r²SCAN run on Dy₂MgGe₂ (space group P4/mbm) finished: resistivity ρ at 300 K = 36.4 micro-ohm cm
r²SCAN run on La₂Dy₃Ge₄ (space group P2₁/c) finished: resistivity ρ at 300 K = 264.4 micro-ohm cm
GGA-PBEsol run on SmNiC₂ (space group Amm2) finished: resistivity ρ at 300 K = 66.5 micro-ohm cm
r²SCAN run on MgHfB4 (space group P6/mmm) finished: resistivity ρ at 300 K = 7.2 micro-ohm cm
r²SCAN run on TaNb (space group Pm-3m) finished: resistivity ρ at 300 K = 16.4 micro-ohm cm [observed: Nb0.5Ta0.5 (alloy, Im-3m): resistivity 16.66 μΩ cm (300 K, drawn wire)]
GGA-PBEsol run on ScHfInN (space group P-6m2) finished: resistivity ρ at 300 K = 12.2 micro-ohm cm
r²SCAN run on Au2InSb (space group P-6m2) finished: resistivity ρ at 300 K = 16.2 micro-ohm cm
r²SCAN run on DyCu2In (space group Fm-3m) finished: resistivity ρ at 300 K = 16.5 micro-ohm cm
r²SCAN run on CaB₄ (space group P4/mbm) finished: resistivity ρ at 300 K = 25.6 micro-ohm cm
r²SCAN run on Li2Zr5N7 (space group C2/m) finished: resistivity ρ at 300 K = 113.6 micro-ohm cm
r²SCAN run on YGa2 (space group P6/mmm) finished: resistivity ρ at 300 K = 27.7 micro-ohm cm [observed: YGa2 (P6/mmm): resistivity 48 μΩ cm (film, 295 K, four-probe)]
r²SCAN run on La₄Ni₅Cu₂ (space group P2/m) finished: resistivity ρ at 300 K = 47.5 micro-ohm cm
GGA-PBEsol run on Ba₂C₁₂HF (space group P-6m2) finished: resistivity ρ at 300 K = 10.2 micro-ohm cm
r²SCAN run on Tm2Au2Sn (space group P42/mnm) finished: resistivity ρ at 300 K = 37.6 micro-ohm cm
r²SCAN run on rock-salt ZrC (space group Fm-3m) finished: resistivity ρ at 300 K = 18.2 micro-ohm cm [observed: resistivity 63.4 μΩ cm (293 K)]
r²SCAN run on VSi2 (space group Ccce) finished: resistivity ρ at 300 K = 66.3 micro-ohm cm [observed: VSi2 (hexagonal, P6222): resistivity 66 μΩ cm]